Calculated properties

Q: What does GGA-PBEsol give for orthorhombic NiSi (space group Pnma, no. 62) (+1% biaxial strain parallel to (001))?
A: The cell parameter a is 5.132 Å, the b-axis lattice constant is 3.409 Å, the c lattice constant is 5.447 Å, the density ρ is 6.047 g cm⁻³, the avg. NN distance r_NN is 2.272 Å and the minimum distance from Si to its nearest neighbors is 2.272 Å.
As measured, NiSi (Pnma) has a = 5.15, b = 3.35, c = 5.6 Å (powder, X-ray diffraction, on the paper's own axes). As measured, unstrained NiSi (B31 (MnP type), Pnma) has a density of 5.86 g/cm³.

Q: What does GGA-PBE give for ordered KAgSe0.5Te0.5 (space group P4mm, no. 99)?
A: The volume per atom is 29.4 Å^3/atom.

Q: What does GLLB-SC give for ScGeBi3S7 (space group P3m1, no. 156)?
A: The electron effective mass is 0.28 m₀.

Task: estimate the GGA-PBEsol result for Zr2SSe3 (space group C2).
Answer: volume per atom 30.8 Å^3/atom